r2SCANh+SOC gives trigonal SrPtTeO6 (P312) a calculated E_g (direct) of 3.561 eV.

DFT-HSE06 predicts that tetragonal CsAcF4 (P4/mmm) (+1% uniaxial deformation along [001]) has a calculated E_g (direct) of 8.193 eV.

revM11 gives SiGe (Pmma) a calculated E_g (direct) of 4.927 eV.

DFT-PBEsol gives ZnIn2Te4 (I-4) (on the lattice of CdIn2Te4) a calculated E_g (direct) of 0.830 eV. Experimentally, unstrained ZnIn2Te4 (I-4) has a smallest direct gap of 1.87 eV (reflectivity).

DFT-PBEsol predicts that tetragonal In2GaAlN4 (P-42m) (biaxially strained by -3% in the (001) plane) has a calculated E_g (direct) of 0.772 eV.

TASK gives Hg3Zn4Te7 (I-4m2) a calculated E_g (direct) of 1.063 eV.

HSE06+D3(BJ) gives trigonal Sn3PtS6Se2 (P3m1) (-1.2% uniaxial deformation along [11-20]) a calculated E_g (direct) of 2.183 eV.

HISS predicts that rhombohedral Ga4AlP2Sb3 (R3m) (lattice fixed to that of Ga4AlP2As3) has a calculated E_g (direct) of 0.796 eV.

PBE0+SOC predicts that Ba2TeI2 (R-3m) has a calculated E_g (direct) of 4.237 eV.

DFT-HSE06 predicts that trigonal Al3NP2 (P3m1) (10 GPa) has a calculated E_g (direct) of 0.980 eV.

B3PW91 gives trigonal Mg3Zn3Se5Te (P3m1) a calculated E_g (direct) of 2.051 eV.

HSE06+D3(BJ) predicts that triclinic BiSe2S3F (P1) has a calculated E_g (direct) of 1.187 eV.

DFT-r2SCAN predicts that tetragonal Mg2NF (I4_1/amd) has a calculated E_g (direct) of 3.009 eV.

DFT-r2SCAN predicts that orthorhombic Rb2PbSb2 (Ibam) has a calculated E_g (direct) of 0.434 eV.

DFT-HSE06 gives rhombohedral ScCuOS (R-3m) a calculated E_g (direct) of 2.656 eV and a hole effective mass (harmonic mean over directions) of 0.709 m_e.

DFT-HSE06 predicts that rhombohedral Pb4HgSTe4 (R3m) has a calculated E_g (direct) of 1.274 eV and a hole effective mass (harmonic mean over directions) of 0.260 m_e.

TASK predicts that rhombohedral MgCd3S2Se2 (R3m) (lattice fixed to that of MgPb3S2Se2) has a calculated E_g (direct) of 1.923 eV.

r2SCAN+D3(BJ)-ATM predicts that rhombohedral AgAlTe2 (R-3m) has a calculated E_g (direct) of 1.303 eV. Experiment gives AgAlTe2 (I-42d) a band gap of 2.35 eV.

revTPSS predicts that tetragonal InAl2P3 (I-4m2) (biaxially strained by -1% in the (001) plane) has a calculated E_g (direct) of 1.838 eV.

DFT-PBEsol gives rhombohedral AgYSSe (R3m) a calculated E_g (direct) of 1.959 eV.

GW (G0W0@r2SCAN) predicts that tetragonal Zn3SSe2 (I-4m2) (biaxially strained by +0.8% in the (001) plane) has a calculated E_g (direct) of 2.819 eV.

DFT-HSE06 predicts that Zn5STe4 (R3m) (+1.12% shear strain between [11-20] and [0001]) has a calculated E_g (direct) of 1.468 eV, a total energy per atom referenced to zero strain of 0.237 meV atom⁻¹ and a shear stress component of 0.249 GPa.

DD-RSH-CAM+SOC predicts that monoclinic Sc2HfZrN2O4 (C2) has a calculated E_g (direct) of 4.605 eV.

AM05 predicts that baddeleyite-type NbNO (P2_1/c) (biaxially strained by +0.5% in the (010) plane) has a calculated E_g (direct) of 1.787 eV. Experimentally, NbNO (P21/c) has a band gap of 2.1 eV (film).

DD-RSH-CAM gives Zr3S2Se4 (R3) (-2% uniaxial strain along [0001]) a calculated E_g (direct) of 1.903 eV.

HSEsol gives tetragonal LiCuInAlTe4 (I-4) (+1% uniaxial deformation along [110]) a calculated E_g (direct) of 2.013 eV.

evGW0@r2SCAN gives polar orthorhombic HfO2 (Pca2_1) a calculated E_g (direct) of 6.675 eV. In experiments on HfO2 (phase not stated), the smallest direct gap is 5.9 eV.

DFT-PBEsol gives orthorhombic BeCd2O3 (Imm2) (biaxially strained by -2.4% in the (001) plane) a calculated E_g (direct) of 0.423 eV.

r2SCAN0 predicts that trigonal ZnSiN2 (P3m1) has a calculated E_g (direct) of 3.065 eV.

DFT-HSE06 gives alpha-PbBiVO5 (-1% uniaxial deformation along [001]) a calculated E_g (direct) of 4.018 eV.

DD-PBE0 gives hexagonal HgZn2S3 (P6_3mc) a calculated E_g (direct) of 1.784 eV.

DFT (LDA) gives rhombohedral InGaY2N4 (R3m) (+3.6% [11-20] uniaxial strain, lateral dimensions fixed) a calculated E_g (direct) of 0.652 eV.